AgPbBrCl2 (Pm) by DFT-PBEsol → volume per atom 32.5 Å^3/atom
MgCd3S4 (R3m), -1.5% biaxial strain in the (10-10) plane by DFT-PBEsol → total energy per atom referenced to zero strain 2.729 meV/atom, direction-averaged in-plane stress σ$_{ip}$ (positive for tension) -1.205 GPa
orthorhombic Al$_{5}$Bi$_{3}$Se$_{3}$ (Pmm2) by DFT-r2SCAN → conduction-band effective mass 0.10 mₑ
BaLiP (P63/mmc) by MACE-MPA-0 (machine-learned potential) → maximum phonon frequency at Γ (simulation cell) 304.8 cm^-1
triclinic InBiTa$_{2}$O$_{8}$ (P$\bar{1}$), (001) biaxial strain, ε = -0.8% by MACE-MPA-0 (machine-learned potential) → volume per atom 13.1 Å^3/atom
orthorhombic PbSnSeS (Pmm2), (100) biaxial strain, ε = +1% by DFT-PBEsol (remark: without LO-TO splitting) → highest Γ-point phonon frequency 200 cm^-1
tetragonal SrAl$_{2}$Se$_{4}$ (I422) by rSCAN → calculated bandgap energy 3.61 eV
tetragonal AgHg$_{2}$AlTe$_{4}$ (I$\bar{4}$2m), at p = 1.5 GPa by DFT-HSE06 → volume per atom 32.0 Å^3/atom
In4AlGaP2As4 (Cm), +0.75% biaxial strain in the (001) plane by DFT-HSE06 → maximum distance from As to its first-shell neighbors 2.663 Å, out-of-plane strain ε$_{⊥}$ for the (001) orientation -0.401 %
hexagonal LiF$_{2}$H (P6$_{3}$/mmc) by DFT-PBEsol → calculated bandgap energy 8.12 eV
D022 TaAl$_{3}$, (100) in-plane biaxial strain of -1.5%, no out-of-plane cell relaxation by DFT-HSE06 → calculated bandgap energy 0.00 eV; vs expt.: unstrained TaAl3 (I4/mmm): band gap = 0 eV (metallic, no gap)
orthorhombic TaVPt$_{6}$ (Cmmm), (001) biaxial strain, ε = +2.4% by vdW-DF → density of states N(E) averaged over approximately E$_{F}$ ± 0.2 eV 0.635 states/eV per atom, spin polarisation of the electronic states near the Fermi level 27.68 %, largest local spin magnetic moment μ$_{spin}$ 1.247 μB
Ca5MgS6 (C2/m) by DFT-HSE06 → calculated bandgap energy 3.55 eV
tetragonal FePt$_{3}$ (I4/mmm) by DFT-PBEsol → density of states N(E) averaged over approximately E$_{F}$ ± 0.2 eV 1.089 states/eV per atom, mean Fermi velocity ⟨v$_{F}$⟩ 2.802 10⁵ m/s, spin polarisation of the electronic states near the Fermi level -6.34 %, largest local spin magnetic moment μ$_{spin}$ 3.141 μB; vs expt.: FePt3 (Cu3Au type, Pm-3m): ordered moment = 3.3 μB (for Fe, atomically ordered, neutron diffraction)
orthorhombic ordered ScSBr$_{0.5}$I$_{0.5}$ (Pmm2) by rVV10 (remark: without LO-TO splitting) → highest Γ-point phonon frequency 322 cm^-1
rhombohedral BeHgCd$_{2}$S$_{4}$ (R3m) by DFT-r2SCAN → lowest ω$_{opt}$(Γ) (< 0 if imaginary) 21.81 cm^-1
tetragonal ordered Zr$_{0.5}$Ti$_{0.5}$AgSi$_{2}$ (P4mm) by BLYP → E$_{form}$ -0.09 eV atom⁻¹
ScZn2 (Fd-3m) by r2SCAN+D3(BJ)-ATM → volume per atom 16.3 Å^3/atom
monoclinic PtV$_{2}$S$_{4}$Se$_{2}$ (C2/m) by vdW-DF-C09 → density of states N(E) averaged over approximately E$_{F}$ ± 0.2 eV 0.221 states/eV per atom
Cu2CrS4 (I-42m), at 4 GPa by DFT (LDA) → lowest ω$_{opt}$(Γ) (< 0 if imaginary) 91.40 cm^-1
orthorhombic Al$_{2}$B$_{3}$N$_{4}$P (Imm2) by DFT-r2SCAN → bulk modulus K 243 GPa
tetragonal CrLi$_{8}$ (I4/mmm), cell parameters taken from CrAu$_{8}$ by DFT-HSE06 → magnetic moment 0.56 μB per atom
tetragonal CaZnSiTe$_{4}$ (I$\bar{4}$) by DFT-PBEsol → ε$_{∞}$ (isotropic average) 8.091, static refractive index n(0) averaged over directions 2.845
tetragonal Nb$_{5}$Au (P4/mmm) by DFT-HSE06 (remark: without LO-TO splitting) → highest Γ-point phonon frequency 228 cm^-1
orthorhombic Mg$_{2}$GaSi (Amm2), uniaxially strained by -1.5% along [100] by DFT-r2SCAN → maximum distance from Ga to its first-shell neighbors 2.927 Å, ⟨ε$_{⊥}$⟩ 0.279 %
hexagonal MgCoMn$_{3}$O$_{8}$ (P6$_{3}$mc) by DFT-HSE06 (remark: not the ground state) → calculated bandgap energy 2.56 eV
rhombohedral LaAuO$_{3}$ (R$\bar{3}$c) by r2SCAN+D3(BJ) → volume per atom 13.8 Å^3/atom; vs expt.: LaAuO3 (Pbcm): volume = 15.02 Å³/atom (diffraction)
orthorhombic Ta$_{2}$O$_{5}$ (Cmmm), shear strain of +1.2% between the [100] and [010] directions by PET-MAD-S 1.6+D3(BJ) (machine-learned potential) → total energy per atom referenced to zero strain 0.084 meV/atom, stress in shear 0.142 GPa
orthorhombic ordered Mo$_{0.5}$W$_{0.5}$NbS$_{2}$Se$_{2}$ (Pmm2) by BEEF-vdW (remark: doubtful: the cell and its end members may not have kept one structure) → alloy formation enthalpy from the P$\bar{6}$m2 parent compounds MoNbS$_{2}$Se$_{2}$ and WNbS$_{2}$Se$_{2}$ -0.939 meV/atom
trigonal MgZn$_{2}$P$_{2}$ (P$\bar{3}$m1) by SevenNet-l3i5 (machine-learned potential) → volume per atom 17.6 Å^3/atom
orthorhombic RbKS (Pnma) by r2SCAN+D3(BJ)-ATM → volume per atom 31.7 Å^3/atom
tetragonal Cs$_{2}$TeO$_{4}$ (I4/mmm) by DFT-r2SCAN → volume per atom 18.3 Å^3/atom